Simulation summary

Compound, Symmetry, Case, Theory, Remark, Result, experiment
Ti2InC, P63/mmc, at 7.5 GPa, PBEsol, -, mean atomic volume 14.0 Å^3/atom, -
HfNbGe2, P4/mmm, -, r²SCAN, without LO-TO splitting, highest Γ-point phonon frequency 251 1/cm, -
InP (indium phosphide), -, uniaxial [001] strain of -1.5%, PBEsol, -, reciprocal of the direction-averaged inverse hole effective mass 0.107 m₀; Hill-averaged shear modulus GH 32.21 GPa; Hill-averaged Young's modulus 83.50 GPa; total energy per atom referenced to zero strain 1.060 meV atom⁻¹; uniaxial tensile stress (negative in compression) -0.853 GPa, "unstrained InP (F-43m): shear modulus 34 GPa, Young's modulus 89 GPa; unstrained InP (sphalerite, F-43m): hole mass 0.4 m_e"
BaH2 (barium hydride), No. 225, -, PBEsol, doubtful, mean atomic volume 20.4 Å^3/atom, BaH2 (Pnma): volume 18.54 Å³/atom (diffraction)
Sr3SnTe4 (strontium tin telluride), No. 221, -, PBEsol, -, refractive index difference ne − no 0.000, -
AlN (aluminum nitride), -, uniaxial [11-20] strain of +3%, GW (G0W0 from PBE), -, theoretical Eg^dir 5.533 eV, "unstrained AlN (wurtzite, P63mc): band gap 5.9 eV (300 K)"
LiBC, P63/mmc, -, PBEsol, -, theoretical Eg^dir 1.340 eV, -
CaGeLi2O4, No. 121, +1.5% (001) biaxial strain, PBEsol+D3, -, mean atomic volume 10.8 Å^3/atom, unstrained CaGeLi2O4 (I-42m): volume 10.89 Å³/atom (diffraction)
fluorite-type NbH2, Fm-3m, -, PBEsol, -, second-order elastic constant C44 87.71 GPa; polycrystalline Poisson's ratio ν (Hill average) 0.316; longitudinal wave velocity of the polycrystalline aggregate 6.625 km s⁻¹; transverse sound velocity vt of the polycrystalline aggregate 3.434 km s⁻¹; θD from elastic constants 580.3 K, -
wurtzite BN, -, -, LDA, -, theoretical Eg^dir 8.271 eV, "BN (hexagonal (layered), P63/mmc): smallest direct gap 6.42 eV (film, 300 K, photocurrent excitation spectroscopy)"
Zr3NbN4, Pm-3m, -, LAK, -, theoretical energy band gap 0.00 eV, -
ordered Hf0.5Zr0.5N, No. 123, -, PET-OMAD-S (machine-learned potential), -, "Hill-averaged shear modulus GH 145.6 GPa; Hill-averaged Young's modulus 366.9 GPa; frequency of the highest optical mode at Γ in the computed cell 524.6 1/cm; energy of mixing ΔE_mix (reference states: ZrN and HfN, both in space group Fm-3m) -0.834 meV atom⁻¹; polycrystalline Poisson's ratio ν (Hill average) 0.260; longitudinal wave velocity of the polycrystalline aggregate 6.483 km s⁻¹", -
Y4SeS3, Pm-3m, -, PBEsol, -, enthalpy of formation -2.07 eV atom⁻¹, -
ordered Sc0.5Al0.5N, No. 156, +1.2% (0001) biaxial strain, WC, -, theoretical Eg^dir 3.154 eV, -
AlSb (aluminum antimonide), -, uniaxial [111] strain of +1.5%, PBE+D3(BJ), doubtful, electron effective mass m* 0.33 m₀, "unstrained AlSb (zincblende, F-43m): electron mass 0.4 m_e"
Al2O4Zn spinel, -, pressure: 6 GPa, PBEsol, -, lowest optical-branch frequency at the BZ center (negative for an imaginary mode) 193.2 1/cm; Tr(κL)/3 at 300 K 33.57 W m⁻¹ K⁻¹; lattice thermal conductivity (κxx + κyy + κzz)/3 at 300 K with one isotope per element 34.64 W m⁻¹ K⁻¹, "Al2O4Zn (Fd-3m) at ambient pressure: thermal conductivity 27.3 W/(m K) (ceramic, 97.0% dense, xenon flash)"
CdSeTe2Zn2, No. 119, -, PET-OMat-S+D3(BJ) (machine-learned potential), -, second-order elastic constant C44 31.16 GPa; polycrystalline Poisson's ratio ν (Hill average) 0.307; longitudinal wave velocity of the polycrystalline aggregate 3.708 km s⁻¹; transverse sound velocity vt of the polycrystalline aggregate 1.958 km s⁻¹; θD from elastic constants 214.0 K, -
AlYO3 (aluminum yttrium oxide), No. 156, -, PET-OMAD-S (machine-learned potential), without LO-TO splitting, highest Γ-point phonon frequency 726 1/cm, -
InAlP2, P-4m2, on the lattice of GaAlP2, PBEsol, -, electron effective mass m* 0.31 m₀, -
LiInGe (lithium indium germanide), No. 216, cell parameters taken from LiInSn, PBEsol, -, density of electronic states g(E) within roughly 0.2 eV on either side of the Fermi level 0.105 states/eV per atom, -
Ti3AlC (titanium aluminum carbide), No. 221, -, r²SCAN, -, mean atomic volume 14.5 Å^3/atom, -
C15 NaPt2, -, -, PET-OMAD-S (machine-learned potential), -, mean atomic volume 17.4 Å^3/atom, volume 17.45 Å³/atom (diffraction)
YScIn2N4 (yttrium scandium indium nitride), No. 160, -, PET-OMat-S+D3(BJ) (machine-learned potential), without LO-TO splitting, highest Γ-point phonon frequency 598 1/cm, -
Mg3In2, R-3m, -, PET-OMAD-S (machine-learned potential), without LO-TO splitting, highest Γ-point phonon frequency 217 1/cm, -